DFT results

Calculations on KLiSc2Se4 (R-3m, No. 166) with r²SCAN+rVV10 yield a V/N of 22.9 Å³/atom. With r²SCAN+rVV10, we obtain for BaMn2GeTe (I4mm, No. 107) a V/N of 25.7 Å³/atom. With DFT-r2SCAN, we obtain for NbN (P-6m2) a V/N of 10.8 Å³/atom. Experiment gives NbN (Fm-3m) a volume of 10.57 Å³/atom (diffraction). Calculations on Fe3Ir3Ga2 (P-4m2) with DFT-r2SCAN yield a V/N of 13.3 Å³/atom.